Calculated properties

PtSSb (P213) by DFT (PBE) => cell volume per atom 20.6 A^3/atom
Be2P2Zr (P63/mmc) by r2SCAN meta-GGA => calculated density 4.03 g/cm3, energy relative to competing phases 77 meV atom⁻¹, cohesive energy 4.73 eV per atom, N(E_F) 0.07 per eV per atom
Be3Co2O5 (Cc) by r2SCAN+U => formation energy -2.24 eV per atom
LiTeF5 (P4/n) by r2SCAN+D4 => magnetic moment per atom 0.00 μB per atom
Br4Tl2Zn (P42/mcm) by r2SCAN+rVV10 => computed energy gap 3.15 eV
CsCu4Se4 (I4/m) by r2SCAN meta-GGA => computed energy gap 0.00 eV
F3Fe (Pm-3m) by derived from the filling of voids (a learned potential's choice of filling) => theoretical specific capacity for lithium insertion 224 mAh/g
Cr6O8Th (Cmmm) by HSE06 hybrid DFT => cell volume per atom 12.5 A^3/atom
KLaS2 (R-3m) by r2SCAN+rVV10 => calculated density 3.51 g/cm3, cohesive energy 5.03 eV per atom
F6FeLiMg (R3) by r2SCAN+U => formation energy -3.15 eV per atom
Hf3TaO7N (P1) by r2SCAN meta-GGA => magnetic moment per atom 0.00 μB per atom
As3Ba3La (R3c) by r2SCAN+rVV10 => magnetic moment per atom 0.00 μB per atom
BeCl2 (I-43m) by r2SCAN0 => formation energy -1.66 eV per atom [experimental value: BeCl2 (phase not stated): formation enthalpy -494 kJ/mol (298 K)]
O2STb2 (P-3m1) by G0W0 from r2SCAN (remark: 4f levels left out) => minimum direct band gap E_g (G0W0 on r2SCAN) 4.94 eV, difference between the direct and fundamental band gaps (G0W0 from r2SCAN) 0.15 eV
S4V5 (I4/m) by DFT-LDA => cell volume per atom 13.2 A^3/atom [experimental value: volume 14.47 Å³/atom (diffraction)]
beta-Ni2O7P2 by r2SCAN+U => calculated density 4.18 g/cm3 [experimental value: density 4.1698 g/cm³ (β, single crystal, 853 K, X-ray density, high-temperature Weissenberg X-ray)]
Ca2MnO4 (I4/mmm) by the filling of voids (a learned potential's choice of filling) => moles of Mg atoms taken up per mole of host formula units 1
BrCl2CsHg (P4/mbm) by HSE06 hybrid DFT => computed direct band gap 2.21 eV
Ag4Se5Sn3 (C2) by DFT (PBE) => cell volume per atom 25.1 A^3/atom
BrClPt (P21/c) by HSE06+D3 => computed direct band gap 2.94 eV, calculated density 7.12 g/cm3, energy relative to competing phases 6 meV atom⁻¹
Sc3Pt4Sn2 (P-62m) by r2SCAN meta-GGA => calculated density 11.05 g/cm3, energy relative to competing phases 214 meV atom⁻¹, cohesive energy 5.52 eV per atom, N(E_F) 0.51 per eV per atom
NiPtTe (Pnma) by r2SCAN meta-GGA => magnetic moment per atom 0.00 μB per atom
AsLa2SbTe (P4/nmm) by r2SCAN meta-GGA => cell volume per atom 31.5 A^3/atom
Ag4O7P2 (Fmm2) by r2SCAN meta-GGA => calculated density 5.21 g/cm3, cohesive energy 4.30 eV per atom [experimental value: Ag4O7P2 (phase not stated): density 5.31 g/cm³ (293 K)]